Calculated properties

Hg1 Na2 S2 Sn1 Te2 (space group Fmm2, No. 42), +0.5% axial strain in the [001] direction / HSE / length of lattice vector a: 8.356 angstrom / b: 8.967 angstrom / unit-cell edge length c: 13.89 angstrom / density: 4.367 g/cc / mean nearest-neighbour distance: 2.612 angstrom / min. Na–1NN distance: 2.737 angstrom
Fe1 Si2 (space group Cmce, No. 64), -1% isotropic strain within the (010) plane / HSE / length of lattice vector a: 9.680 angstrom / b: 7.692 angstrom / unit-cell edge length c: 7.650 angstrom / density: 5.225 g/cc / mean nearest-neighbour distance: 2.288 angstrom / min. Fe–1NN distance: 2.286 angstrom; vs experiment: Fe1 Si2 (Cmce): a = 9.879, b = 7.801, c = 7.837 Å (polycrystal, 295 K, powder X-ray diffraction, on the paper's own axes); unstrained Fe1 Si2 (Cmce): density 4.93 g/cm³ (298 K, pycnometric)
Bi2 S2 Se1 (space group Immm, No. 71) / r²SCAN / length of lattice vector a: 4.105 angstrom / b: 5.565 angstrom / unit-cell edge length c: 13.19 angstrom / density: 6.183 g/cc / mean nearest-neighbour distance: 2.828 angstrom
C32H16O6 (space group P21/c), at 2 GPa / r²SCAN+D3(BJ) / length of lattice vector a: 7.159 angstrom / b: 6.846 angstrom / unit-cell edge length c: 20.29 angstrom / density: 1.704 g/cc / mean nearest-neighbour distance: 1.178 angstrom / min. C–1NN distance: 1.078 angstrom
MgCd3Ga5 (space group Fmm2) / r²SCAN / length of lattice vector a: 4.249 angstrom / b: 12.97 angstrom / unit-cell edge length c: 12.73 angstrom / density: 6.726 g/cc / mean nearest-neighbour distance: 2.944 angstrom / min. Mg–1NN distance: 2.967 angstrom
RhPt8 (space group I4/mmm), +1.5% uniaxial strain along [001] / r²SCAN / length of lattice vector a: 8.283 angstrom / unit-cell edge length c: 3.979 angstrom / density: 20.24 g/cc / mean nearest-neighbour distance: 2.742 angstrom / min. Pt–1NN distance: 2.737 angstrom / d_max from Pt to its first coordination shell: 2.811 angstrom
Ca1 S1 Se1 Y1 (space group P4mm, No. 99) / GGA-PBEsol / length of lattice vector a: 3.989 angstrom / unit-cell edge length c: 11.26 angstrom / density: 4.449 g/cc / mean nearest-neighbour distance: 2.756 angstrom
C4H6I2N2Zn (space group Cmcm), at 2 GPa / r²SCAN+D3(BJ) / length of lattice vector a: 8.257 angstrom / b: 10.44 angstrom / unit-cell edge length c: 10.18 angstrom / density: 3.037 g/cc / mean nearest-neighbour distance: 1.353 angstrom / min. H–1NN distance: 1.084 angstrom; vs experiment: C4H6I2N2Zn (Cmcm): a = 8.705, b = 11.391, c = 10.512 Å (220 K, diffraction, on the paper's own axes)
MgCdSSe (space group R3m), +0.75% uniaxial strain along [0001] / HSE / length of lattice vector a: 4.172 angstrom / unit-cell edge length c: 41.24 angstrom / density: 3.971 g/cc / mean nearest-neighbour distance: 2.533 angstrom / min. Mg–1NN distance: 2.455 angstrom / d_max from Mg to its first coordination shell: 2.583 angstrom
Cu2 O1 (space group Imma, No. 74) / r²SCAN / length of lattice vector a: 6.620 angstrom / b: 7.477 angstrom / unit-cell edge length c: 3.151 angstrom / density: 6.094 g/cc / mean nearest-neighbour distance: 1.863 angstrom / min. O–1NN distance: 1.859 angstrom; vs experiment: Cu2 O1 (cuprite, Pn-3m): density 6.15 g/cm³ (298 K, calculated from X-ray cell)
Pb2 Te5 Zn3 (space group R3m, No. 160), at 3 GPa / r²SCAN / length of lattice vector a: 4.268 angstrom / unit-cell edge length c: 61.62 angstrom / density: 6.399 g/cc / mean nearest-neighbour distance: 2.686 angstrom / mean first-shell distance at the Te site: 2.609 angstrom
Al1 B1 N1 P1 (space group P3m1, No. 156) / r²SCAN+rVV10 / length of lattice vector a: 3.059 angstrom / unit-cell edge length c: 15.87 angstrom / density: 3.206 g/cc / mean nearest-neighbour distance: 1.816 angstrom
O8 Si3 Sn1 (space group Immm, No. 71), -0.75% axial strain in the [100] direction / r²SCAN / length of lattice vector a: 5.603 angstrom / b: 6.057 angstrom / unit-cell edge length c: 6.260 angstrom / density: 5.174 g/cc / mean nearest-neighbour distance: 1.793 angstrom / min. Si–1NN distance: 1.751 angstrom
Cl6 Cr1 Rb1 V1 (space group P-31c, No. 163), +1.5% isotropic strain within the (0001) plane / HSE / length of lattice vector a: 6.412 angstrom / unit-cell edge length c: 14.64 angstrom / density: 2.555 g/cc / mean nearest-neighbour distance: 2.489 angstrom / min. Cl–1NN distance: 2.369 angstrom / d_max from Cl to its first coordination shell: 2.505 angstrom
Cd1 Mg3 S6 Zn2 (space group Cm, No. 8) / HSE / length of lattice vector a: 14.65 angstrom / b: 3.974 angstrom / unit-cell edge length c: 9.473 angstrom / density: 3.172 g/cc / mean nearest-neighbour distance: 2.400 angstrom / conventional-cell β: 105.1 degrees
As3 In4 P1 S4 (space group Cm, No. 8) / GGA-PBEsol / length of lattice vector a: 7.911 angstrom / b: 7.610 angstrom / unit-cell edge length c: 9.059 angstrom / density: 5.548 g/cc / mean nearest-neighbour distance: 2.522 angstrom / conventional-cell β: 112.2 degrees
Cd1 Cs1 F5 Rb2 (space group Immm, No. 71), -2.25% isotropic strain within the (100) plane / HSE / length of lattice vector a: 4.499 angstrom / b: 6.469 angstrom / unit-cell edge length c: 12.89 angstrom / density: 4.525 g/cc / mean nearest-neighbour distance: 2.443 angstrom / min. Rb–1NN distance: 2.685 angstrom
Ag1 Ge2 Sn1 Te4 (space group P2/m, No. 10), +0.75% axial strain in the [010] direction / r²SCAN / length of lattice vector a: 7.340 angstrom / b: 4.270 angstrom / unit-cell edge length c: 7.375 angstrom / density: 6.719 g/cc / mean nearest-neighbour distance: 2.974 angstrom / min. Te–1NN distance: 2.941 angstrom
C5 Ti2 W1 Zr2 (space group R-3m, No. 166), at 4 GPa / r²SCAN / length of lattice vector a: 3.157 angstrom / unit-cell edge length c: 77.38 angstrom / density: 7.790 g/cc / mean nearest-neighbour distance: 2.208 angstrom / min. W–1NN distance: 2.185 angstrom / d_max from W to its first coordination shell: 2.191 angstrom
Cu4 Ni2 Sb7 Sn1 (space group Pm, No. 6) / r²SCAN / length of lattice vector a: 7.301 angstrom / b: 4.196 angstrom / unit-cell edge length c: 9.605 angstrom / density: 7.849 g/cc / mean nearest-neighbour distance: 2.614 angstrom / conventional-cell β: 105.1 degrees
Al1 Pd2 Sr1 Zn1 (space group I-4m2, No. 119) / r²SCAN (remark: doubtful: the k-mesh, or the interpolation on it, may be too coarse) / length of lattice vector a: 4.217 angstrom / unit-cell edge length c: 11.24 angstrom
GeSiC (space group Ima2), at 3 GPa / r²SCAN / length of lattice vector a: 2.581 angstrom / b: 5.233 angstrom / unit-cell edge length c: 11.79 angstrom / density: 4.703 g/cc / mean nearest-neighbour distance: 1.859 angstrom / min. Si–1NN distance: 1.911 angstrom
Cu2 In1 Rh1 Sc4 (space group R-3m, No. 166) / r²SCAN / length of lattice vector a: 4.698 angstrom / unit-cell edge length c: 23.03 angstrom / density: 5.937 g/cc / mean nearest-neighbour distance: 2.772 angstrom / min. Cu–1NN distance: 2.780 angstrom / d_max from Cu to its first coordination shell: 3.405 angstrom
Cu1 Ge2 La2 Ni1 (space group P-6m2, No. 187), +2% isotropic strain within the (0001) plane / GGA-PBEsol / length of lattice vector a: 4.244 angstrom / unit-cell edge length c: 8.173 angstrom / density: 7.103 g/cc / mean nearest-neighbour distance: 2.685 angstrom / min. Ge–1NN distance: 2.450 angstrom / d_max from Ge to its first coordination shell: 2.450 angstrom
Cd1 Se7 Zn6 (space group R3m, No. 160), -0.75% isotropic strain within the (0001) plane / HSE / length of lattice vector a: 4.039 angstrom / unit-cell edge length c: 70.44 angstrom / density: 5.292 g/cc / mean nearest-neighbour distance: 2.474 angstrom / min. Se–1NN distance: 2.459 angstrom / d_max from Se to its first coordination shell: 2.641 angstrom
Ca4 Hf1 O8 Pt1 (space group P2/m, No. 10), -4.5% isotropic strain within the (010) plane / r²SCAN / length of lattice vector a: 5.470 angstrom / b: 3.333 angstrom / unit-cell edge length c: 9.257 angstrom / density: 6.513 g/cc / mean nearest-neighbour distance: 2.111 angstrom / min. Hf–1NN distance: 2.015 angstrom
F6 Pt1 Tl2 (space group P-3m1, No. 164), -3% axial strain in the [1-100] direction / r²SCAN / length of lattice vector a: 5.843 angstrom / unit-cell edge length c: 4.784 angstrom / density: 8.249 g/cc / mean nearest-neighbour distance: 2.154 angstrom / min. Tl–1NN distance: 2.835 angstrom / d_max from Tl to its first coordination shell: 3.053 angstrom
As8 Te3 (space group R-3m, No. 166), -3% isotropic strain within the (0001) plane / r²SCAN+D3(BJ) / length of lattice vector a: 3.766 angstrom / unit-cell edge length c: 64.16 angstrom / density: 6.208 g/cc / mean nearest-neighbour distance: 2.644 angstrom / min. Te–1NN distance: 2.754 angstrom / d_max from Te to its first coordination shell: 2.921 angstrom
Y2Sc3Ga2N7 (space group I4mm) / r²SCAN / length of lattice vector a: 3.253 angstrom / unit-cell edge length c: 31.97 angstrom / density: 5.400 g/cc / mean nearest-neighbour distance: 2.158 angstrom
Al2 Co6 Fe3 In1 (space group Immm, No. 71), -1.5% axial strain in the [100] direction / GGA-PBEsol / length of lattice vector a: 3.969 angstrom / b: 5.810 angstrom / unit-cell edge length c: 12.08 angstrom / density: 8.223 g/cc / mean nearest-neighbour distance: 2.418 angstrom / min. In–1NN distance: 2.522 angstrom
BaPdS3 (space group P63/mmc) / r²SCAN / length of lattice vector a: 6.681 angstrom / unit-cell edge length c: 6.025 angstrom / density: 4.847 g/cc / mean nearest-neighbour distance: 2.588 angstrom
Ge2 Si3 Ti5 (space group P2/m, No. 10), at 4.5 GPa / r²SCAN / length of lattice vector a: 6.689 angstrom / b: 2.752 angstrom / unit-cell edge length c: 8.094 angstrom / density: 5.397 g/cc / mean nearest-neighbour distance: 2.684 angstrom / min. Ge–1NN distance: 2.708 angstrom